Formula	Symmetry	Case	Theory	Remark	Result	experiment
monoclinic Mg-In-Sn compound Mg5In2Sn2	C2/m, no. 12	-	PET-MAD-S 1.6 (machine-learned potential)	without LO-TO splitting	top zone-centre optical mode 257 cm⁻¹	-
monoclinic ordered PtS0.75Se1.25	Pm, no. 6	isolated sheet, 2 monolayers	HSE06+D3	-	cleavage energy 0.37 J m⁻²	-
rhombohedral In7PAs4Sb2	R3m, no. 160	neutral V_In (site 7 of 7), supercell size: 42 atoms, reference: pure elements	PBEsol	doubtful: it relaxed to a cell whose proportions differ from the given one's by over 8%	formation enthalpy 3.79 eV	-
magnesium yttrium nitride (MgY3N)	-	slab model of the (10-10) surface, approximately 8 Å thick, {211} in cubic notation, with scandium replacing the outermost yttrium	PBEsol	-	work function φ 3.10 eV	-
Zr4N3	I4/mmm	neutral N interstitial, 35-atom cell, N-rich	r²SCAN	-	formation enthalpy -4.13 eV	-
Zn4Al3	P63/m	-	HSEsol	-	calculated Eg 0.00 eV	-
PtAu5Sn6Sb6	P1	middle pair	HISS	doubtful	D(E) averaged from about 0.4 eV below to about 0.4 eV above EF 0.397 states/eV per atom	-
Y4AsSe3	Cmmm	neutral Se vacancy (site 2 of 2), 32-atom cell	r²SCAN	-	D(E) averaged from about 0.4 eV below to about 0.4 eV above EF 0.435 states/eV per atom	-
tetragonal Al3PAs2(100) slab	I-4m2, no. 119	6.0 Å thick film	HSE06	-	E_vac − E_CBM 4.99 eV	-
monoclinic Ga3In3As4Sb2	Pm, no. 6	neutral V_Ga (site 3 of 3), 24-atom supercell	rev-vdW-DF2	-	calculated HOMO-LUMO gap 0.000 eV	-
cubic Zr-Mo-Cu compound Zr2MoCu	Fm-3m, no. 225	neutral V_Zr, 32-atom supercell	HSEsol	-	D(E) averaged from about 0.4 eV below to about 0.4 eV above EF 0.565 states/eV per atom	-
SrPdIn4	P21/m	(100) surface, 13.2 Å film	r²SCAN	-	work function φ 3.47 eV	-
A15 IrV3	-	-	optB88-vdW	-	D(E) averaged from about 0.4 eV below to about 0.4 eV above EF 0.851 states/eV per atom	-
rhombohedral magnesium palladium fluoride (MgPdF6)	R-3, no. 148	-	PBEsol	-	calculated largest Eg near the Fermi energy 1.925 eV; calculated HOMO-LUMO gap 1.925 eV	-
trigonal Pd-Ni-In-Bi compound PdNiIn2Bi(11-20) slab	P3m1, no. 156	6.7 Å thick film	r²SCAN	-	mean nearest-neighbor separation 2.649 Å; extent of the slab's atomic coordinates along the surface normal 5.360 Å; closest atom–atom distance 2.519 Å	-
triclinic MoLuO4Cl	P-1, no. 2	-	HSE06	-	unit-cell parameter a 5.922 Å; lattice parameter b 6.444 Å; unit-cell edge length c 6.896 Å; D_calc 5.190 g/cm³; mean nearest-neighbor separation 1.952 Å; closest atom–atom distance 1.733 Å	a = 5.914, c = 6.814 Å (on the paper's own axes)
trigonal Pd-In compound Pd2In3	P-3m1, no. 164	Ga_In (11-fold site), sublattice concentration 1/27	r²SCAN	doubtful: the k-mesh, or the interpolation on it, may be too coarse	unit-cell parameter a 4.560 Å; unit-cell edge length c 5.511 Å	-
triclinic Mg-Cu-Zn compound MgCu3Zn9	P-1, no. 2	neutral V_Zn (14-fold site), supercell size: 26 atoms, reference: pure elements	HSE06	doubtful: it includes the strain energy of another functional's geometry	formation enthalpy 0.34 eV	-
Sc5Rh4Sn	P4/mmm	(110) surface, 6.7 Å film	PBEsol	-	D(E) averaged from about 0.2 eV below to about 0.2 eV above EF 0.691 states/eV per atom	-
CaAuAl	P31m	neutral Au-on-Ca antisite, 27-atom cell, from the pure elements	r²SCAN	-	formation enthalpy 1.41 eV	-
Cs2MgSnTe4	I-42m	-	PET-MAD-S 1.6+D3(BJ) (machine-learned potential)	-	B0 18 GPa	-
orthorhombic ordered Mg0.5Zn0.5Na2SiSe4	Amm2, no. 38	-	SevenNet-l3i5+D3(BJ) (machine-learned potential)	-	highest phonon frequency at q = 0 for the cell used in the calculation 433.5 cm⁻¹; ΔH_mix relative to MgNa2SiSe4 (I-42m) and ZnNa2SiSe4 (I-42m) 0.203 meV/atom	-
monoclinic GeSiN2O	Pc, no. 7	F_O (next to 1 Ge and 1 Si), sublattice concentration 1/8	PBEsol	-	energy of substitution 1.21 eV	-
tetragonal ordered BaHf0.5Zr0.25Ti0.25S3	I4mm, no. 107	-	r²SCAN	-	effective mass of electrons 0.29 m_0	-
Ir2CuZn	P4mm	(110) surface, 5.7 Å film	BEEF-vdW	-	D(E) averaged from about 0.2 eV below to about 0.2 eV above EF 0.960 states/eV per atom	-
hexagonal ordered Hf0.5Zr0.5Pd2In	P-6m2, no. 187	neutral V_Pd (next to 3 Hf, 3 In, 4 Pd and 1 Zr), 32-atom supercell	PBEsol	-	D(E) averaged from about 0.4 eV below to about 0.4 eV above EF 0.535 states/eV per atom	-
orthorhombic titanium telluride (Ti5Te)	Cmmm, no. 65	neutral V_Ti (site 3 of 3), 36-atom supercell	r²SCAN	-	mean radial displacement of the defect's first coordination shell (positive outward) -0.025 Å; maximum host-atom displacement Δr_max 0.181 Å	-
LaIrAl3	-	(100) film, about 9 Å thick, with Ga for the outermost Al	HSE06	-	calculated Eg 0.00 eV	-
Ba2ZnBi2	Cmc21	(100) surface, 9.7 Å film	LDA	-	E_vac − E_CBM 3.36 eV	-
orthorhombic Ti-Ru-Zn compound Ti5Ru6Zn	Immm, no. 71	neutral Zn_Ti (site 1 of 3), supercell size: 24 atoms, reference: pure elements	r²SCAN	-	formation enthalpy 1.74 eV	-
Ag4Al3	R3	neutral Ag-on-Al antisite, 28-atom cell	r²SCAN	-	mean radial displacement of the defect's first coordination shell (positive outward) 0.019 Å; maximum host-atom displacement Δr_max 0.091 Å	-
tetragonal magnesium cadmium telluride (MgCd5Te6)	P-4m2, no. 115	-	LDA	-	calculated largest Eg near the Fermi energy 0.900 eV; calculated HOMO-LUMO gap 0.900 eV	-